Computed values

Within DFT-r2SCAN, NiAgCu2 (P2) is found to have a density of states within about 0.2 eV of the Fermi energy of 0.483 states/eV per atom.

B5P2As2Sb (I-4m2) was studied in PBEsol0, where its calculated direct band gap equals 1.663 eV.

Within RPBE, HfTiMoN3 (P3m1) is found to have an average volume per atom of 10.7 Å^3/atom.

Within optB88-vdW, WTa3SeTe7 (Pm) is found to have a calculated bandgap energy of 0.00 eV.

Pb2ZrNbO6 (P4/mmm) was studied in DFT-r2SCAN, where its E_f equals -2.45 eV per atom.

Within MS2, an isolated sheet of WReSe4 is found to have a density of states within about 0.2 eV of the Fermi energy of 0.409 states/eV per atom.

Within DFT-PBE, ferroelectric LiNbO3 (R3c) (started as R3c) is found to have an average volume per atom of 10.9 Å^3/atom. As measured, it has a volume of 10.62 Å³/atom (293 K, diffraction).

NdPtSn (P-62m) was studied in DFT-PBE, where its magnetization M equals 1.08 μB per atom.

Within DFT-PBE, Sr2NCl (R-3m) (-1.5% biaxial strain in the (0001) plane) (remark: without LO-TO splitting) is found to have a maximum zone-center phonon frequency (no LO-TO splitting) of 389 1/cm.

Within DFT-r2SCAN, NiAs-type molybdenum mononitride is found to have a density of states within about 0.2 eV of the Fermi energy of 0.465 states/eV per atom and an average Fermi velocity of 7.144 10⁵ m/s.

Within PET-OMat-S (machine-learned potential), Cs2ZnS2 (Ibam) is found to have a lowest Γ-point phonon frequency excluding acoustic modes (imaginary reported as negative) of 36.93 1/cm.

CuAu-I ordered InGaAs2 (+1.5% [110] uniaxial strain) was studied in AM05, where its lowest Γ-point phonon frequency excluding acoustic modes (imaginary reported as negative) equals 61.11 1/cm.